HSE06+D3 predicts that C8H8OSe2 (P-1) (P = 1 GPa) has a computed Eg^dir of 2.639 eV.

SevenNet-l3i5 (machine-learned potential) predicts that Fe7Pd9 (I4/mmm) (+1% biaxial strain in the (110) plane) (remark: not the ground state; doubtful: it relaxed to a cell whose proportions differ from the given one's by over 8%) has an average volume per atom of 14.3 Å³/atom.

rVV10 gives CuRh5 (P-3m1) a formation energy from the elements of 0.02 eV/atom.

r2SCAN+D3(BJ) gives ReMo3S2Se4Te2 (P3m1) a computed E_gap of 0.00 eV.

r2SCAN+D3(BJ) gives MoNbSe4 (R3m) a lattice constant a of 3.382 Å, a c of 76.65 Å, a theoretical density of 6.623 g cm⁻³, an average nearest-neighbor distance of 2.561 Å, a shortest Se nearest-neighbour distance of 2.542 Å and a maximum distance from Se to its first-shell neighbors of 2.582 Å.

GW (G0W0 from r2SCAN) gives ZnBe2PbSe4 (Pm) a computed Eg^dir of 2.008 eV.

r2SCAN meta-GGA predicts that AlCoPtMn (F-43m) has an average volume per atom of 13.2 Å³/atom.

rVV10 predicts that SbCl5 (antimony pentachloride) (P21/c) has a direction-averaged hole mass mh (harmonic mean) of 2.229 m0.

r2SCAN+D3(BJ)-ATM gives Zr2Pt2GaBi (I-42d) (+2% biaxial strain in the (110) plane, other dimensions held) a direction-averaged hole mass mh (harmonic mean) of 0.414 m0, an E(ε) − E(0) of 16.01 meV/atom and a ⟨σ∥⟩ (tension positive) of 5.759 GPa.

HSE06+D3 gives AlGa7TeSe7 (P3m1) (P = 2 GPa) a computed E_gap of 1.32 eV.

HSE06 hybrid DFT predicts that Cu2PtSc (P4/mmm) has a computed E_gap of 0.00 eV.

r2SCAN meta-GGA predicts that CaYLi2Pb2 (P-3m1) (on the lattice of CaYLi2Sn2) has an average nearest-neighbor distance of 2.941 Å and a mean distance between the lead site and the 3 closest atoms of 2.753 Å.

PBEsol+SOC gives MoTa (Fd-3m) (remark: doubtful) an average Fermi velocity of 6.681 10⁵ m/s.

rev-vdW-DF2 predicts that InSeCl7 (P1) (P = 2 GPa) has a computed E_gap of 2.59 eV.

HSE06 hybrid DFT predicts that Al2Tl2Li4Se3S5 (P1) has a computed Eg^dir of 2.715 eV.

SevenNet-l3i5 (machine-learned potential) gives Fe2TaP2 (P-3m1) (remark: without LO-TO splitting) a maximum zone-center phonon frequency (no LO-TO splitting) of 443 1/cm.

rev-vdW-DF2 predicts that SrBa3Ge2O6 (P-3m1) ((10-10) plane strained biaxially by +2%, remaining dimensions unchanged) has a computed Eg^dir of 2.276 eV.

OFR2 predicts that MgBa2SeO6 (Fm-3m) (+2.4% biaxial strain parallel to (001)) has a 50th-percentile optical transition energy of 8.805 eV, an E(ε) − E(0) of 8.473 meV/atom and a ⟨σ∥⟩ (tension positive) of 4.491 GPa.

r2SCAN meta-GGA gives Fe2CrCSn (P4/mmm) (remark: doubtful) a formation energy from the elements of 0.15 eV/atom.

MS-PBEl predicts that WLuN3 (C2/m) has a computed E_gap of 0.68 eV.

vdW-DF2 gives W (tungsten) (Im-3m) an average volume per atom of 17.1 Å³/atom. Experimentally, it has a volume of 15.85 Å³/atom (diffraction).

HSE06 hybrid DFT predicts that TiW4TaN6 (P-6m2) has a mean density of states in a window of roughly ±0.4 eV centred on EF of 0.335 states/eV per atom.

HSE06 hybrid DFT gives CrTlCs2F6 (Fm-3m) a computed E_gap of 5.51 eV.

SCAN+rVV10 predicts that Ba4O3 (R-3m) has a mean density of states in a window of roughly ±0.2 eV centred on EF of 0.367 states/eV per atom.